First-principles data

Y6SiTe3S2 (C2/m, No. 12) by PET-OMat-S (machine-learned potential) → wavenumber of the lowest-lying optical phonon at the Brillouin zone centre (negative if imaginary) 75.43 cm-1
inverse spinel dicobalt titanate (Imma, No. 74) by HSE06 (remark: not the ground state) → calculated largest energy gap near the Fermi level 2.371 eV, calculated gap between the highest occupied and lowest unoccupied levels 2.371 eV, maximum site-projected spin moment 2.678 μB [experiment: Co2TiO4 (alloy, Fd-3m): ordered moment 2.11 μB (for Co, 1.6 K, neutron powder diffraction)]
titanium trialuminide (TiAl3) (I4/mmm, No. 139), Hg incorporated on the Al sublattice (Hg_Al) (site 1 of 5), 4.17% Hg-doped by r2SCAN → a-axis lattice constant 3.862 Å, unit-cell edge length c 33.82 Å, mean dopant-site bond length (CN = 12) 2.818 Å, volume change per atom 1.078 %
Ti6SiC2 (P-6, No. 174) by PBEsol → mean density of states in a window of roughly ±0.4 eV centred on EF 0.660 states/eV per atom, Ti2Si–Ti2C mixing energy (P-62m endmembers as reference) -21.00 meV/atom
V2Ru2Ga (Cmcm, No. 63) by r2SCAN → volume per atom 13.4 Å³ per atom
InGaAl5P7 (R3m, No. 160) by PBEsol → a-axis lattice constant 3.904 Å, unit-cell edge length c 67.03 Å
Tl2CrF6 (P-3m1, No. 164), (10-11) face, 10.4 Å slab by PBEsol → work function φ 6.41 eV
YScO3 (R3), Ti substituting for Sc (site 2 of 2), 1 in 8 by r²SCAN+rVV10 → net magnetic moment of the simulation cell (spin only) 1 μB, maximum site-projected spin moment 0.684 μB
BiN9 (P-1, No. 2), neutral vacant Bi site (Va_Bi), 40-atom simulation cell by r²SCAN+D3(BJ) → average nearest-neighbor outward relaxation at the defect site 0.139 Å, max. displacement of host atoms 0.857 Å
UPt5 (F-43m, No. 216) by PBEsol → formation energy -0.51 eV per atom
ZrTaAg (P4/nmm, No. 129), (100) face, 5.1 Å slab by PBEsol → γ_surf 2.03 J/m2
Mo4Al3SiGe4 (Imm2, No. 44) by PBEsol → mean density of states in a window of roughly ±0.4 eV centred on EF 0.522 states/eV per atom, MoAlGe–MoSiGe mixing energy (I4mm endmembers as reference) -10.71 meV/atom
Sn3Ge5Si4 (Cm, No. 8), neutral vacant Ge site (Va_Ge) (site 3 of 5), 36-atom supercell, elemental reference states by LDA (remark: doubtful: it includes the strain energy of another functional's geometry) → E_form 2.12 eV
CsBr (P63/mmc), (10-10) surface, 12.9 Å film by PBEsol+SOC → ionization potential 4.69 eV [experiment: CsBr (Pm-3m): ionisation energy 7.29 eV (photoelectric threshold)]
Sc2ZrAl5 (I4/mmm), (100) surface, 6.1 Å film by r2SCAN → γ_surf 1.46 J/m2
W2O3I4 (C2/m, No. 12), ultrathin sheet, 2 monolayers by PBEsol → work function φ 4.49 eV
K2MgCoH6 (P-3m1, No. 164) by PET-OMat-S (machine-learned potential) → formation energy -0.24 eV per atom
Hf3Zr2N5 (I4/mmm, No. 139), B incorporated on the N sublattice (B_N) (next to 1 Hf and 5 Zr), 1 in every 25 substituted by MACE-MPA-0 (machine-learned potential) → substitutional energy 1.50 eV
famatinite-type Cu3AsSe4, Na incorporated on the Cu sublattice (Na_Cu) (site 2 of 2), 1 in every 15 substituted by PBEsol → mean density of states in a window of roughly ±0.4 eV centred on EF 0.410 states/eV per atom
TaSe2H (R3m, No. 160) by HSE06+D3(BJ) → calculated largest energy gap near the Fermi level 2.261 eV, calculated gap between the highest occupied and lowest unoccupied levels 2.261 eV
SrLa2Ni9 (R-3m), neutral Ni vacancy (site 2 of 3), 36-atom cell by HISS (remark: doubtful: the average over energy may be far from the value at the Fermi level itself, and can even change the other way) → mean density of states in a window of roughly ±0.4 eV centred on EF 0.334 states/eV per atom
Bi2STeI2 (Pm, No. 6), ultrathin sheet, 2 monolayers by r²SCAN+D3(BJ) (remark: doubtful) → ionization potential 6.36 eV
diiron silicide (Fe2Si) (P4/mmm, No. 123), (101) face, 10.5 Å slab by PBEsol → γ_surf 2.99 J/m2
Ti3InAl2 (P4/mmm), Mo substituting for Ti (next to 8 Al and 4 Ti), 1 in 12 by TM (remark: doubtful: it includes the strain energy of another functional's geometry) → substitutional energy 0.45 eV